Simulation summary

Within r2SCAN+D3(BJ), BiRhCl6 (C2) (remark: doubtful) is found to have a hole mass (harmonic mean over directions) of 2.659 m_e.
Within DFT-r2SCAN, B5P3AsSb (R3m) is found to have a volume of 13 Å³ per atom.
Cu2ZrAs2 (P-3m1) was studied in r2SCAN+D3(BJ)+SOC, where its volume equals 17 Å³ per atom.
K2InH5 (P4/mmm) was studied in PET-MAD-S 1.6+D3(BJ) (machine-learned potential) (remark: without LO-TO splitting), where its highest zone-center phonon frequency equals 1337 cm⁻¹.
Within DFT-r2SCAN, CaLa2SnO (P4/mmm) is found to have a formation energy of -1.7 eV per atom.
Sr2CdI6 (C2/m) (using the Sr2MgI6 cell parameters) was studied in DFT-HSE06, where its calculated band gap equals 3.3 eV.
Ta2VAlN2 (P4/nmm) was studied in HSE03, where its density of states within about 0.4 eV of the Fermi level equals 0.329 states/eV per atom.
As measured, InPd (B2, Pm-3m) has a band gap of 0 eV (a metal, no gap). InPd (P63/mmc) was studied in WC, where its calculated band gap equals 0.0 eV.
Within DFT-HSE06, Ta2WMoC4 (Pmm2) (remark: doubtful: it includes the strain energy of another functional's geometry) is found to have a formation energy of -0.2 eV per atom.
Within DFT-PBEsol, Al7P5As2 (R3m) is found to have a lowest optical phonon at the zone centre (negative if imaginary) of 48.26 cm⁻¹, a mean electronic relative permittivity of 8.625, a long-wavelength refractive index (mean over directions) of 2.937 and a birefringence (extraordinary less ordinary index) of -0.001.
Within DFT-r2SCAN, K2TlInCl8 (I-4) (remark: doubtful) is found to have a hole mass (harmonic mean over directions) of 2.727 m_e.
Within PET-OMat-S (machine-learned potential), Hf3S (R-3c) (using the Ti3S cell parameters) (remark: without LO-TO splitting) is found to have a highest zone-center phonon frequency of 540 cm⁻¹.
Within DFT-PBEsol, Zn2GeSiSbP3 (P1) is found to have a hole mass (harmonic mean over directions) of 0.200 m_e, a shear modulus (Hill average) of 45.34 GPa, a Young's modulus (Hill average) of 113.6 GPa, a Poisson's ratio (Hill average) of 0.253 and a longitudinal speed of sound in a polycrystal of 5.579 km/s.
In experiments on In0.5Ga0.5P (alloy, F-43m) at ambient pressure, the highest zone-centre phonon is 372 cm⁻¹ (infrared transmission). ordered In0.5Ga0.5P (Cmmm) (pressure: 1.5 GPa) was studied in DFT-PBEsol (remark: without LO-TO splitting), where its highest zone-center phonon frequency equals 385 cm⁻¹.
Ti3Ru4Ta (Pmmm) was studied in DFT-r2SCAN, where its density equals 10.26 g/cm³, its mean distance to the nearest neighbour equals 2.656 Å, its lattice constant a equals 3.088 Å, its lattice constant b equals 4.375 Å, its lattice constant c equals 8.732 Å and its mean distance from the Ta site to its 8 nearest neighbours equals 2.683 Å.
RbNaMgO2 (C2/c) (-1.5% biaxial strain in the (001) plane) was studied in DFT-r2SCAN, where its static dielectric constant equals 10.
Nb4CN3 (Amm2) was studied in DFT-PBEsol, where its bulk modulus equals 324 GPa.
Within DFT-HSE06, Ca2PdN2 (I4/mmm) is found to have a calculated band gap of 0.0 eV.
Within WC, YNiAs (P63/mmc) is found to have a density of states within about 0.2 eV of the Fermi level of 0.433 states/eV per atom.
Within DFT-PBEsol, ordered Ga0.5Al0.5N (R-3m) is found to have a volume of 9 Å³ per atom.
Hf3InN4 (Pm-3m) was studied in BLYP (remark: doubtful: it includes the strain energy of another functional's geometry), where its energy of mixing from HfN and InN in the Fm-3m structure equals 116.2 meV/atom.
Rh3In (Pm-3m) (using the Pt3In cell parameters) was studied in rev-vdW-DF2, where its density of states within about 0.2 eV of the Fermi level equals 1.332 states/eV per atom and its mean Fermi velocity equals 2.662 10⁵ m/s.
In the lab, LuPO4 (I41/amd) shows a refractive index of 1.855 (at 589 nm, along c). Within DFT-r2SCAN, lutetium(III) phosphate (P4/nbm) is found to have a mean electronic relative permittivity of 3.485, a long-wavelength refractive index (mean over directions) of 1.867 and a birefringence (extraordinary less ordinary index) of -0.015.
Within DFT-PBEsol, Rb4ZnSb2 (R-3m) is found to have a bulk modulus of 12 GPa.